2H-copper aluminum dioxide (space group #194) by rigid-ion Morse (force field) → volume per atom 9.8 Å³ per atom; vs experimental value: volume = 9.99 Å³/atom (diffraction)
CsCl-type caesium bromide (space group #221) by AM05 → volume per atom 40.0 Å³ per atom